Q: What does HSEsol give for the Zn_In defect (site 1 of 2) in Rh2O3(III)-type In2O3 (sublattice concentration 1/16)?
A: The calculated largest gap near EF is 1.406 eV, the calculated highest occupied to lowest unoccupied eigenvalue gap is 0.311 eV, the total spin magnetic moment of the cell is 1 μB and the maximum spin magnetic moment on a single atom is 0.251 μB.
Experimentally, undoped In2O3 (Ia-3) has a band gap of 2.62 eV (single crystal, indirect forbidden transition, optical absorption).

Task: estimate the LDA result for Ga substituting for Si (site 3 of 4) in SnSi4Ge5 (Cm) (1 in 12).
Answer: calculated largest gap near EF 0.251 eV and calculated highest occupied to lowest unoccupied eigenvalue gap 0.000 eV

Q: What does LDA give for a neutral O interstitial in WMo3Se8 (P-6m2) (36-atom cell) (remark: doubtful: the cells may differ in a second way, such as a distortion that only some of them made, so their differences needn't come from the stated change)?
A: The calculated largest gap near EF is 0.619 eV and the calculated highest occupied to lowest unoccupied eigenvalue gap is 0.619 eV.

Task: estimate the PBE result for Sc2InN3 (P-3m1) ((0001) biaxial strain ε = +3% (a {111} plane of the underlying cubic structure)).
Answer: calculated largest gap near EF 1.062 eV and calculated highest occupied to lowest unoccupied eigenvalue gap 1.062 eV

Q: What does PBEsol give for the O_N defect (next to 3 Si) in Ge3Si3N8 (P-6) (sublattice concentration 1/16)?
A: The calculated largest gap near EF is 2.601 eV and the calculated highest occupied to lowest unoccupied eigenvalue gap is 0.000 eV.

Q: What does rSCAN give for the Zr_i[0] defect in t-ZrO2 (24-atom host supercell)?
A: The calculated largest gap near EF is 2.280 eV and the calculated highest occupied to lowest unoccupied eigenvalue gap is 1.393 eV.
When undoped ZrO2 (tetragonal, P42/nmc) is measured, the band gap is 5.8 eV.

Q: What does HSE06@PBE give for the Vac_F[0] defect in LiBaGaF6 (P312) (27-atom host supercell)?
A: The calculated largest gap near EF is 4.758 eV, the calculated highest occupied to lowest unoccupied eigenvalue gap is 1.639 eV, the total spin magnetic moment of the cell is 1 μB and the maximum spin magnetic moment on a single atom is 0.280 μB.

Q: What does HSE06@PBE give for a neutral Ge-on-Si antisite in Ge7Si (Amm2) (32-atom cell)?
A: The calculated largest gap near EF is 0.711 eV and the calculated highest occupied to lowest unoccupied eigenvalue gap is 0.711 eV.

Task: estimate the PBE result for the Se_As defect in In2Al2P3As (Pm) (sublattice concentration 1/4).
Answer: calculated largest gap near EF 1.128 eV and calculated highest occupied to lowest unoccupied eigenvalue gap 0.000 eV

Task: estimate the HSE03 result for Ba2ZrSnO6 (Fm-3m).
Answer: calculated largest gap near EF 5.591 eV and calculated highest occupied to lowest unoccupied eigenvalue gap 5.591 eV
In the lab, BaZr0.5Sn0.5O3 (alloy, Pm-3m) shows a band gap of 4.2 eV (UV-vis diffuse reflectance at room temperature).

Q: What does LDA give for ScAl3N4 (P3m1)?
A: The calculated largest gap near EF is 2.959 eV and the calculated highest occupied to lowest unoccupied eigenvalue gap is 2.959 eV.

Q: What does PBE give for the As_S defect in Al4Te2SeS (Pm) (sublattice concentration 1/4)?
A: The calculated largest gap near EF is 1.114 eV and the calculated highest occupied to lowest unoccupied eigenvalue gap is 0.048 eV.

Q: What does TPSS give for the Sb_Ge defect in GeBi2Te4 (R-3m) (sublattice concentration 1/4)?
A: The calculated largest gap near EF is 0.327 eV and the calculated highest occupied to lowest unoccupied eigenvalue gap is 0.000 eV.
When undoped GeBi2Te4 (R-3m) is measured, the band gap is 0.2 eV.

Task: estimate the HSE06@PBE result for a neutral Ca interstitial in Ca2HfZrS6 (R3) (30-atom cell).
Answer: calculated largest gap near EF 2.225 eV and calculated highest occupied to lowest unoccupied eigenvalue gap 0.349 eV

Task: estimate the PBE+rVV10L result for a sheet of MoW2S6.
Answer: calculated largest gap near EF 1.668 eV and calculated highest occupied to lowest unoccupied eigenvalue gap 1.668 eV

Task: estimate the PBEsol result for a neutral As vacancy in Sr2TlAsI2 (P-6m2) (under +0.75% of biaxial strain in the (0001) plane (on the ordered crystal's own axes), 24-atom cell) (remark: doubtful).
Answer: calculated largest gap near EF 0.213 eV

Q: What does HSE06@PBE give for Li6CaCl8 (Fm-3m)?
A: The calculated largest gap near EF is 7.798 eV and the calculated highest occupied to lowest unoccupied eigenvalue gap is 7.798 eV.

Task: estimate the PBEsol+D3 result for the Hg_Al defect (site 2 of 3) in AlBN2 (Cm) (sublattice concentration 1/9) (remark: doubtful: the moment doesn't fit the electron count, so bands are partly filled on this k-mesh).
Answer: calculated largest gap near EF 2.571 eV and calculated highest occupied to lowest unoccupied eigenvalue gap 0.000 eV

Q: What does GFN1-xTB (tight binding) give for the Ga_Ge defect (site 1 of 3) in Ge3Si5 (P1) (sublattice concentration 1/12)?
A: The calculated largest gap near EF is 0.233 eV and the calculated highest occupied to lowest unoccupied eigenvalue gap is 0.000 eV.

Q: What does HSE06 give for the Vac_In[0] defect in ScZnInO4 (Imma) (28-atom host supercell)?
A: The calculated largest gap near EF is 2.324 eV, the calculated highest occupied to lowest unoccupied eigenvalue gap is 0.181 eV, the total spin magnetic moment of the cell is 3 μB and the maximum spin magnetic moment on a single atom is 0.467 μB.

Q: What does HSE06@PBE give for Al2TeSe (R3m)?
A: The calculated largest gap near EF is 1.368 eV and the calculated highest occupied to lowest unoccupied eigenvalue gap is 1.368 eV.

Q: What does HSE06@PBE give for the Hf_i[0] defect in HfZrO4 (Pc) (24-atom host supercell)?
A: The calculated largest gap near EF is 3.257 eV and the calculated highest occupied to lowest unoccupied eigenvalue gap is 0.830 eV.

Q: What does HSE06 give for 2H-WSSe?
A: The calculated largest gap near EF is 1.504 eV and the calculated highest occupied to lowest unoccupied eigenvalue gap is 1.504 eV.
Measurements on WSSe (P3m1) find an optical gap of 1.9 eV (film, 1 layer, 0 K, photoluminescence).

Q: What does PBEsol give for AgTaO3 (R-3c)?
A: The calculated largest gap near EF is 1.765 eV and the calculated highest occupied to lowest unoccupied eigenvalue gap is 1.765 eV.

Q: What does PBE give for a neutral H interstitial in 3C-SiC (F-43m) (54-atom cell)?
A: The calculated largest gap near EF is 1.305 eV and the calculated highest occupied to lowest unoccupied eigenvalue gap is 0.000 eV.
In the lab, undoped SiC (beta, F-43m) shows a band gap of 2.4 eV.

Q: What does r²SCAN give for the Zr_Hf[0] defect in Zr2HfSiO8 (Cmmm) (48-atom host supercell)?
A: The calculated largest gap near EF is 3.059 eV and the calculated highest occupied to lowest unoccupied eigenvalue gap is 3.059 eV.

Task: estimate the HSE06@PBE result for K substituting for Na in Cs2NaInF6 (Fm-3m) (1 in 4).
Answer: calculated largest gap near EF 7.473 eV and calculated highest occupied to lowest unoccupied eigenvalue gap 7.473 eV

Task: estimate the PBE+U result for the Vac_O[0] defect (site 8 of 8) in HfZrTi2O8 (Pm) (24-atom host supercell).
Answer: calculated largest gap near EF 2.911 eV and calculated highest occupied to lowest unoccupied eigenvalue gap 0.588 eV

Task: estimate the PBE+D3(BJ) result for the S_P defect in Na3As-type Li3P (sublattice concentration 1/6) (remark: doubtful: the moment doesn't fit the electron count, so bands are partly filled on this k-mesh).
Answer: calculated largest gap near EF 0.539 eV and calculated highest occupied to lowest unoccupied eigenvalue gap 0.000 eV

Q: What does PBE0 give for a neutral Sb-on-P antisite (site 3 of 3) in Ga6P3AsSb2 (Pm) (24-atom cell)?
A: The calculated largest gap near EF is 1.275 eV and the calculated highest occupied to lowest unoccupied eigenvalue gap is 1.275 eV.

Q: What does HSE06@PBE give for a neutral In-on-Al antisite (site 1 of 2) in In2AlN3 (P3m1) (36-atom cell)?
A: The calculated largest gap near EF is 1.200 eV and the calculated highest occupied to lowest unoccupied eigenvalue gap is 1.200 eV.

Q: What does LDA give for the C_N defect (site 1 of 6) in GaAl5N6 (Cm) (dopant: C, 16.7%)?
A: The calculated largest gap near EF is 2.423 eV and the calculated highest occupied to lowest unoccupied eigenvalue gap is 0.000 eV.